compound	space group	case	functional	remark	result	measured
CaTi2SnO6	Pmn21	-	HSE06	-	theoretical energy band gap 2.10 eV	-
Ta3In	P4/mmm	-	r2SCAN	-	modulus of rigidity 82 GPa; Young's modulus of elasticity 212 GPa	-
orthorhombic AlSiCN	Pmc2_1, orthorhombic	-	r2SCAN	-	mean atomic volume 10.4 Å³ per atom	-
pyrochlore lutetium dititanate	-	-	r2SCAN	-	mean atomic volume 11.4 Å³ per atom	-
tetragonal LiRbS	P4/nmm, tetragonal	-	HSE06	-	theoretical energy band gap 3.95 eV	-
rhombohedral CrRbF6	R-3, rhombohedral	-	r2SCAN+rVV10	-	modulus of rigidity 12 GPa; Young's modulus of elasticity 30 GPa	-
trigonal Sn2Sb2Te5	P-3m1, trigonal	-	LDA	-	calculated density 6.76 g/cm3; ΔE vs. competing phases 1 meV/atom; density of states at the Fermi level 0.00 per eV per atom	-
cubic Cr4MnCdS8	F-43m, cubic	-	r2SCAN	-	E_f -1.06 eV atom⁻¹	-
Ti2Pd9Sb	P4/mmm	neutral Pd vacancy	r2SCAN	-	net magnetic moment of the vacancy supercell relative to the pristine supercell 0.00 Bohr magnetons	-
cubic ZnNiSc4	F-43m, cubic	-	r2SCAN	-	mean atomic volume 19.6 Å³ per atom	-
Fe11Co5	P4/mmm	-	r2SCAN	-	crystal elongation from the Wulff construction 1; flatness of the Wulff polyhedron 1; area fraction of the dominant facet family in the Wulff shape 27 %; average surface energy of the equilibrium crystal shape 2.77 J/m²; 5 nm particle formation energy 0.091 eV atom⁻¹; degree of sphericity of the equilibrium crystal habit 0.97	-
SrCaLaBiO6	Pc	-	G0W0 with the Bethe-Salpeter equation (from r2SCAN)	-	lowest direct exciton energy (G0W0+BSE) 3.88 eV; theoretical binding energy of the exciton associated with the optical gap 0.96 eV	-
monoclinic Cd2Rb2O3	P2_1/c, monoclinic	-	r2SCAN	-	theoretical energy band gap 1.08 eV	-
orthorhombic Ti5Si4 (101) surface	Pnma, orthorhombic	-	r2SCAN	-	specific surface energy 2.04 J/m²	-
cubic ordered Mg0.75Zn0.25Te	P-43m, cubic	-	HSEsol	-	theoretical direct band gap 2.74 eV; theoretical band gap with SOC 2.45 eV; calculated density 4.24 g/cm3; ΔE vs. competing phases 13 meV/atom	-
cubic TiNi4GeO8 (100) surface	F-43m, cubic	-	the study of adsorption in HSE06+D4 (starting from r2SCAN's structures)	on one of two sides that nearly tie	E_ads of OH (HSE06+D4) 0.381 eV	-
trigonal ordered Mg0.5Zn0.5O	P3m1, trigonal	-	HSE06	-	n-type Fermi surface complexity factor N_v*K* from HSE06 1; m_e* (HSE06, lightest direction) 0.31 m₀; HSE06 electron effective mass along the heaviest direction 0.32 m₀; assured HSE06 conduction-band complexity factor 1; assured HSE06 electron DOS effective mass 0.31 m₀	-
B1 lithium chloride	-	-	r2SCAN	-	E_f -2.07 eV atom⁻¹	formation enthalpy -96 kcal/mol (NaCl structure, 298 K)
orthorhombic InO(OH) (indium oxide hydroxide)	Pmn2_1, orthorhombic	-	DD-RSH-CAM	-	bandgap calculated with the DD-RSH-CAM functional 5.04 eV	optical gap 3.7 eV (at an unstated temperature, by diffuse reflectance, on a powder)
Na3Li	Immm	-	r2SCAN	-	modulus of rigidity 3 GPa; Young's modulus of elasticity 9 GPa	-
rhombohedral Fe3O8	R-3m, rhombohedral	temperature: 1600	PET-OMat, by heating in classical dynamics	-	transition temperature T_tr for the first symmetry change of the mean structure (uMLIP molecular dynamics) 250 K	-
HoRh4Si2	Pnma	(410) surface	RPBE	-	ΔE_H (RPBE) -0.91 eV; E_ads of CO (RPBE) -1.976 eV; E_ads(H) − E_ads(CO) (RPBE) 1.07 eV	-
tetragonal Ga9In2Ru5	I4/mmm, tetragonal	-	r2SCAN	-	modulus of rigidity 49 GPa; Young's modulus of elasticity 130 GPa	-
Zn2SnS4	I-42m	-	HSE06	-	theoretical direct band gap 2.89 eV; theoretical band gap with SOC 2.88 eV; calculated density 3.90 g/cm3; ΔE vs. competing phases 36 meV/atom	-
orthorhombic BiHf48Mg15N16	Fmm2, orthorhombic	-	r2SCAN	-	mean atomic volume 17.8 Å³ per atom	-
BiSb2Te3	P-3m1	-	HSE06	-	net spin moment 0.00 μB/atom	-
Ca2PN3	Cmce	-	an estimate of Ce³⁺'s light (PBEsol ΔSCF and a learned potential's force constants)	-	estimated Stokes shift of the Ce³⁺ emission 0.37 eV; estimated bandwidth of each component of the Ce³⁺ emission doublet at room temperature 250 meV	-
cubic CuReHf2 (311) surface	Fm-3m, cubic	-	r2SCAN	-	workfunction 3.52 eV	-
tetragonal strontium molybdate(VI)	-	-	DD-r2SCANH with spin-orbit coupling	-	lowest direct band-to-band transition energy minus band gap in DD-r2SCANH 0.00 eV	-
bixbyite In2O3	Ia-3	interstitial Fe	r2SCAN	-	relaxation volume of one Fe interstitial 20.1 Å^3; Δμ_tot of the cell upon incorporation of a single Fe atom 4 Bohr magnetons	-
β-GeSe2	P21/c	orbitals: Ge Se	r2SCAN+rVV10	-	Ge p contribution to the monolayer conduction band minimum 12 %; Se s-projected share of the lowest unoccupied states of the isolated monolayer 5 %; Se p contribution to the monolayer conduction band minimum 50 %	-
K2Zn5As4	Cmcm	(100) surface	r2SCAN	-	ionisation energy 2.93 eV	-